Calculated properties

r²SCAN run on AlGaLi₂O₄ in No. 12 finished: calculated smallest direct gap = 5.986 eV
GW (G0W0 from PBE) run on TiTl₂F₆ in No. 164 finished: calculated smallest direct gap = 7.540 eV
PBE0 run on Ga₄PN₃ in No. 215 finished: calculated smallest direct gap = 1.304 eV
PBE+SOC run on Hf₂SrBaO₆ in No. 123 finished: calculated smallest direct gap = 3.766 eV
HSE06 run on ZrSi5Ge6 in Cm finished: calculated smallest direct gap = 0.599 eV
PW91 run on ZnCdO₂ in No. 156, ε_biax = -0.75% in the (0001) plane (remark: doubtful: the gap is so narrow that the bands may be crossed or inverted) finished: calculated smallest direct gap = 0.050 eV
LDA run on ZnMgO₂ in No. 59, ε_biax = +1% in the (010) plane finished: calculated smallest direct gap = 2.787 eV [observed: ZnMgO2 (alloy, P63mc): band gap = 4.5 eV (film)]
HSE06@PBE run on ZnCd₂MgS₄ in No. 156 finished: calculated smallest direct gap = 2.685 eV
HSE06@PBE run on SrBaF₂Cl₂ in No. 74, uniaxial strain ∥ [010]: +1%, transverse dimensions constant finished: calculated smallest direct gap = 7.097 eV
HSE03 run on Ga₂SeS, free-standing 2D crystal, under an in-plane biaxial strain of -1% finished: calculated smallest direct gap = 3.247 eV
HSE06@PBE run on RbCs₂AsBr₆ in No. 225 finished: calculated smallest direct gap = 3.708 eV
PBEsol run on Cd₃F₂Br₂Cl₂ in No. 69, +1% uniaxial deformation along [010] finished: calculated smallest direct gap = 2.097 eV
PBE0@PBE run on GaInO₃ in No. 194, ε_biax = -1.6% in the (0001) plane finished: calculated smallest direct gap = 3.910 eV [observed: unstrained GaInO3 (β-Ga2O3 type, C2/m): band gap = 3.3 eV (approximate)]
vdW-DF run on NbTaLi₂O₆ in No. 148 finished: calculated smallest direct gap = 2.820 eV
PBE run on AlGa₃Sb₄ in No. 160 finished: calculated smallest direct gap = 0.217 eV
PBE+D3(BJ) run on SiO2 in P6222, -1% biaxial strain in the (0001) plane finished: calculated smallest direct gap = 5.795 eV [observed: unstrained SiO2 (P42/mnm): optical gap = 8.75 eV (single crystal, 290 K, optical absorption threshold)]